monoclinic Ag1 F2 (P21/c, monoclinic), +1% biaxial strain in (001), no Poisson relaxation / TASK / calculated band gap 0.00 eV; vs observed: unstrained Ag1 F2 (alpha-Ag1 F2, Pbca): band gap = 2.2 eV (ceramic, spectroscopic ellipsometry)
monoclinic In1 Pt5 (P2/m, monoclinic) / DFT-HSE06 / calculated band gap 0.00 eV
Rb2TlNO4 (Imm2) / DFT-HSE06 / calculated band gap 4.31 eV
AuAg4 (I4/m), at 5 GPa / DFT-HSE06 / calculated band gap 0.00 eV